{"compound": "strontium yttrium ruthenium oxide (Sr2YRuO6)", "space_group": "P21/c", "method": "HSE06", "theoretical minimum direct band gap [eV]": 2.56, "density [g/cm³]": 5.65}
{"compound": "lead zirconium fluoride (PbZrF6)", "space_group": "Cmme", "method": "HSE06", "theoretical minimum direct band gap [eV]": 6.57}
{"compound": "Cu3FeGeS5", "space_group": "P1", "method": "r2SCAN", "theoretical minimum direct band gap [eV]": 0.36}
{"compound": "vacancy-ordered double perovskite Rb2GeCl6", "space_group": "Fm-3m", "method": "PBE", "theoretical minimum direct band gap [eV]": 2.04}
{"compound": "KSr2ClF4", "space_group": "P4mm", "method": "r2SCAN", "theoretical minimum direct band gap [eV]": 5.87}
{"compound": "zinc manganese selenide (ZnMnSe2)", "space_group": "P3m1", "method": "r2SCAN", "theoretical minimum direct band gap [eV]": 1.90}
{"compound": "cesium gold aluminum arsenide (Cs2AuAlAs2)", "space_group": "P42/m", "method": "HSE06", "theoretical minimum direct band gap [eV]": 2.09}
{"compound": "zinc aluminum titanium nitride (ZnAl3TiN5)", "space_group": "P63mc", "method": "HSE06", "theoretical minimum direct band gap [eV]": 2.58}
{"compound": "BaAcSbO4", "space_group": "I4mm", "method": "r2SCAN", "theoretical minimum direct band gap [eV]": 1.57}
{"compound": "cesium gold oxide (CsAuO2)", "space_group": "Cmcm", "method": "HSE06", "theoretical minimum direct band gap [eV]": 3.60}
{"compound": "α-CdCrO4", "method": "PBE", "theoretical minimum direct band gap [eV]": 2.19}
{"compound": "potassium gallium sulfide (KGaS2)", "space_group": "I-42d", "method": "r2SCAN+rVV10", "theoretical minimum direct band gap [eV]": 3.12}
{"compound": "cadmium cobalt iron oxide (Cd3Co3Fe2O12)", "space_group": "Ia-3d", "method": "r2SCAN+U", "theoretical minimum direct band gap [eV]": 0.54}
{"compound": "palladium platinum bromide (PdPtBr4)", "space_group": "R-3", "method": "HSE06", "theoretical minimum direct band gap [eV]": 2.14}
{"compound": "ordered Sc0.5Al0.5N", "space_group": "I41/amd", "method": "HSEsol", "theoretical minimum direct band gap [eV]": 2.09, "density [g/cm³]": 4.26, "decomposition energy ΔEd (compound minus competing phases) [meV/atom]": 192}
{"compound": "BeAlH5", "space_group": "P21", "method": "HSE06", "theoretical minimum direct band gap [eV]": 4.80, "density [g/cm³]": 1.11, "decomposition energy ΔEd (compound minus competing phases) [meV/atom]": 13}
{"compound": "radium osmium oxide (RaOs2O6)", "space_group": "R3", "method": "r2SCAN", "theoretical minimum direct band gap [eV]": 0.13}
{"compound": "strontium rhodium hydride (Sr2RhH5)", "space_group": "I4mm", "method": "HSE06", "theoretical minimum direct band gap [eV]": 1.29}
{"compound": "lanthanum yttrium sulfide (LaYS3)", "space_group": "Cmcm", "method": "HSE06", "theoretical minimum direct band gap [eV]": 2.06, "experimental value": "LaYS3 (P21/m): band gap = 2.0 eV (at an unstated temperature)"}
{"compound": "K3NiSiO5", "space_group": "P1", "method": "r2SCAN+U", "theoretical minimum direct band gap [eV]": 1.59}
{"compound": "cesium iodide (CsI)", "space_group": "P-6m2", "method": "HSE06", "theoretical minimum direct band gap [eV]": 4.59, "density [g/cm³]": 3.64, "decomposition energy ΔEd (compound minus competing phases) [meV/atom]": 34, "experimental value": "CsI (B2 (CsCl-type), Pm-3m): band gap = 6.3 eV; CsI (CsCl structure, Pm-3m): density = 4.525 g/cm³"}
{"compound": "Ra4SrUO8", "space_group": "P-1", "method": "HSE06", "theoretical minimum direct band gap [eV]": 3.54}
{"compound": "potassium indium selenide (KInSe2)", "space_group": "R-3m", "method": "HSE06", "theoretical minimum direct band gap [eV]": 2.16, "experimental value": "KInSe2 (C2/c): optical gap = 2.71 eV (at an unstated temperature, from a Tauc plot of absorption, on a film)"}
{"compound": "lithium niobium oxide (Li2NbO3)", "space_group": "C2/m", "method": "r2SCAN+D4", "theoretical minimum direct band gap [eV]": 1.20}